DFT results

Q: What does DFT-PBEsol give for Ge substituting for Pt in CoPt3 (space group Pm-3m) (1 in 24)?
A: The near-Fermi-level density of states (DOS, window half-width ≈ 0.4 eV) is 1.270 states/eV per atom, the spin polarization near EF is -46.93 %, the total spin magnetic moment of the cell is 20.82 μ_B and the max. atomic spin moment ms is 1.895 μ_B.

Task: estimate the PET-MAD-S 1.6 (machine-learned potential) result for the (1 0 0) face of TaNb2Ge2 (space group P4/mbm, tetragonal) (6.8 Å thick film).
Answer: surface energy per unit area 2.3 J m-2

Q: What does DFT-HSE06 give for a neutral missing vanadium atom (Va_{V}) (8-fold site) in V5P3N (space group P6_3/mcm, hexagonal) (pure-element reservoirs, 36-atom supercell) (remark: doubtful: it includes the strain energy of another functional's geometry)?
A: The formation energy is 0.8 eV.

Task: estimate the MGGAC result for silicon-site lithium (Li_{Si}) in hexagonal TaSi2 (5.56% Li substitution).
Answer: near-Fermi-level density of states (DOS, window half-width ≈ 0.4 eV) 0.255 states/eV per atom

Task: estimate the PBEsol+SOC result for UIr2Si2 (space group I4/mmm).
Answer: near-Fermi-level density of states (DOS, window half-width ≈ 0.4 eV) 1.205 states/eV per atom, max. atomic spin moment ms 1.210 μ_B and max. abs. orbital moment on a single atom 1.645 μ_B
Experimentally, UIr2Si2 (P4/nmm) has an ordered moment of 0.1 μB (for U, neutron diffraction).

Task: estimate the DFT-PBEsol result for a neutral missing titanium atom (v_{Ti}) in TiCu2Sb (space group P4/mmm, tetragonal) (pure-element reservoirs, 32-atom supercell).
Answer: formation energy 1.5 eV

Q: What does DFT-PBEsol give for a neutral magnesium-on-barium antisite defect (Mg_{Ba}) (13-fold site) in Ba4MgIn (space group P4/mmm, tetragonal) (cell size N_atoms = 24)?
A: The near-Fermi-level density of states (DOS, window half-width ≈ 0.4 eV) is 1.053 states/eV per atom.

Task: estimate the DFT-r2SCAN result for a neutral missing iridium atom (v_{Ir}) in TaIrSi (space group Pnma, orthorhombic) (cell size N_atoms = 24).
Answer: average outward relaxation of the first-neighbor shell around the defect -0.140 Å and maximum host-atom displacement 0.161 Å

Q: What does DFT-PBEsol give for a neutral missing oxygen atom (v_{O}) (4-fold site) in NaBiTi2O6 (space group P4mm, tetragonal) (cell size N_atoms = 30)?
A: The calculated maximum bandgap in the neighbourhood of the Fermi energy is 1.362 eV and the calculated HOMO-LUMO energy gap ΔEHL is 0.883 eV.
Experimentally, undoped NaBiTi2O6 (alloy, R3c) has a band gap of 3.26 eV (diffuse reflectance).

Task: estimate the DFT-PBEsol result for the (11-20) face of MgYPd4Sn2 (space group R-3m, rhombohedral) (4.6 Å thick film).
Answer: work function Φ 3.7 eV

Q: What does DFT-PBEsol give for the (001) surface of orthorhombic NiGe (space group Pnma) (8.6 Å film)?
A: The surface energy per unit area is 1.7 J m-2.

Task: estimate the TM result for the (110) surface of CaAgGa4 (space group C2/m) (5.1 Å film) (remark: doubtful: it includes the strain energy of another functional's geometry).
Answer: surface energy per unit area 0.9 J m-2

Q: What does DFT-PBEsol give for the (0 0 1) face of bcc Ta (4.9 Å thick film)?
A: The surface energy per unit area is 2.8 J m-2.
As measured, Ta (Im-3m) has a mean surface energy of 2.5 J/m² (solid-vapor, at the melting point).

Task: estimate the r2SCAN+D3(BJ) result for tantalum-site niobium (Nb_{Ta}) in HfTaSe (space group P4/nmm, tetragonal) (1/8 substitution).
Answer: substitution energy -0.1 eV

Task: estimate the BLYP result for HfCrAl4 (space group Pmma, orthorhombic).
Answer: near-Fermi-level density of states (DOS, window half-width ≈ 0.4 eV) 0.572 states/eV per atom, spin polarization near EF -7.19 % and max. atomic spin moment ms 0.997 μ_B

Q: What does r2SCAN-L give for the (1 1 0) face of Mg5Zn (space group P4/mmm, tetragonal) (8.9 Å thick film) (remark: doubtful: it includes the strain energy of another functional's geometry)?
A: The surface energy per unit area is 0.8 J m-2.